DFT results

GGA-PBEsol predicts that Cu3AgAl4O8 (R-3m) has an average electron effective mass of 0.64 m_0.
PET-OMat-S (machine-learned potential) gives Zn2SSe (Pmn2_1) a ΔH_f of -0.76 eV atom⁻¹.
HSE gives NaLiCa2I6 (R3) a ρ_calc of 3.814 g/cm^3, an average distance from each atom to its closest neighbor of 3.077 angstrom, a lattice constant a of 7.822 angstrom, a c-axis lattice parameter of 21.48 angstrom and a mean distance d_avg of the 4 nearest atoms from the I site of 3.143 angstrom.
TM gives Sn2GePb (I-42d) (uniaxial strain ∥ [001]: +0.75%) an electronic DOS in a window of about ±0.2 eV centered on the Fermi energy of 0.102 states/eV per atom.
HSE predicts that VSn3Se5Te3 (P3m1) has a theoretical VBM–CBM gap of 0.00 eV.
r²SCAN+D3(BJ) predicts that C16H10CdN4O2 (P-1) has a V/N of 10.0 Å³/atom.
r²SCAN gives BaTmFe4O7 (P1) (remark: 4f levels left out) a theoretical lowest unoccupied minus highest occupied band energy on the Brillouin-zone sampling grid (can exceed the band gap, 0 if smaller than 0.1 eV) of 0.00 eV.
LDA predicts that MgRhCo2C (P4/mmm) (+2.25% biaxial strain in the (001) plane) (remark: doubtful: the smearing may have much effect on the result) has an electronic DOS in a window of about ±0.2 eV centered on the Fermi energy of 0.894 states/eV per atom, a spin polarization ratio near the Fermi energy of -30.72 %, a highest spin magnetic moment among all atomic sites of 0.369 μB, a magnetocrystalline anisotropy per atom (positive favours an easy axis over an easy plane) of -0.015 meV per atom, a uniaxial magnetocrystalline anisotropy constant K_u (positive for easy axis) of -0.206 MJ/m³ and an orbital magnetic moment μ_L of the most magnetic species of 0.004 μB.
r²SCAN gives YbIn2O4 (C2/m) (+3% shear strain between [0001] and [1-100]) (remark: 4f levels left out) a harmonic average of the effective mass of holes over crystal directions of 1.683 m_0, a strain energy E_s of 1.377 meV per atom and a tangential stress of 1.005 GPa.
AFQMC predicts that BiAsS4 (I-4) has a cohesive energy of 2.983 eV atom⁻¹.
LDA+U predicts that Cs2LiCrBr6 (P-3m1) (spins up-up-down) has a highest spin magnetic moment among all atomic sites of 2.983 μB and an E − E(FM start) of 0.138 meV per Cr atom.
GGA-PBEsol gives Fe3Ga (Immm) an electronic DOS in a window of about ±0.2 eV centered on the Fermi energy of 0.767 states/eV per atom, a ⟨v_F⟩ of 2.955 10⁵ m/s, a spin polarization ratio near the Fermi energy of -22.15 % and a highest spin magnetic moment among all atomic sites of 2.244 μB. Experimentally, Fe3Ga (Fm-3m) has an ordered moment of 2.5 μB (for Fe).
SevenNet-0 (machine-learned potential) predicts that TiTa2Mo6 (P-31m) has a ΔH_f of -0.23 eV atom⁻¹.
r²SCAN-L gives L12 FePd3 an electronic DOS in a window of about ±0.2 eV centered on the Fermi energy of 0.782 states/eV per atom, a spin polarization ratio near the Fermi energy of -55.31 % and a highest spin magnetic moment among all atomic sites of 3.330 μB. As measured, FePd3 (Pm-3m) has an ordered moment of 2.73 μB (ordered AuCu3 type, for Fe).
PET-OMat-S (machine-learned potential) gives Ag2ZnSnS4 (silver zinc tin sulfide) (P2) a compression modulus of 50 GPa.
GGA-PBEsol gives Sc5Ag4Cd (P4/mmm) an arithmetic mean of the Voigt and Reuss shear moduli of 34.75 GPa, an E_Hill of 92.11 GPa, a C11 of 117.5 GPa, a C12 of 72.17 GPa, a C13 of 76.31 GPa and a C33 of 106.2 GPa.
LDA predicts that Ga4BP5 (R3m) has a theoretical minimum direct band gap of 0.676 eV.
rVV10 gives C2H10N2Te5 (P21212) an electronic DOS in a window of about ±0.4 eV centered on the Fermi energy of 0.167 states/eV per atom.
r²SCAN predicts that VAgCd2 (P4/mmm) has a magnetization M of 0.00 μB per atom.
GGA-PBEsol gives Mo4Re (I4/m) an electronic DOS in a window of about ±0.2 eV centered on the Fermi energy of 0.823 states/eV per atom.
MS2 gives YPt2Ni (P4/mmm) a V/N of 15.9 Å³/atom.
PET-OMAD-S (machine-learned potential) gives hexagonal nickel(II) sulfide (-0.75% (0001) biaxial strain) a strain energy E_s of 0.614 meV per atom and a ⟨σ_∥⟩ (tension positive) of -0.645 GPa.
HSE predicts that HfMnIrGe (F-43m) has a compression modulus of 221 GPa.
MACE-MPA-0 (machine-learned potential) gives Lu2WMo (P4mm) a ΔH_f of 0.11 eV atom⁻¹.